tetragonal silicon(IV) sulfide in No. 122 by PET-OMAD-S+D3(BJ) (machine-learned potential) -> V/N 20.2 A^3/atom; vs lab value: volume 21.34 Å³/atom (diffraction)
tetragonal SiGe₉ in No. 119, -0.8% uniaxial strain along [110] by r²SCAN -> E_strain 0.484 meV/atom, σ (uniaxial, tension positive) -0.857 GPa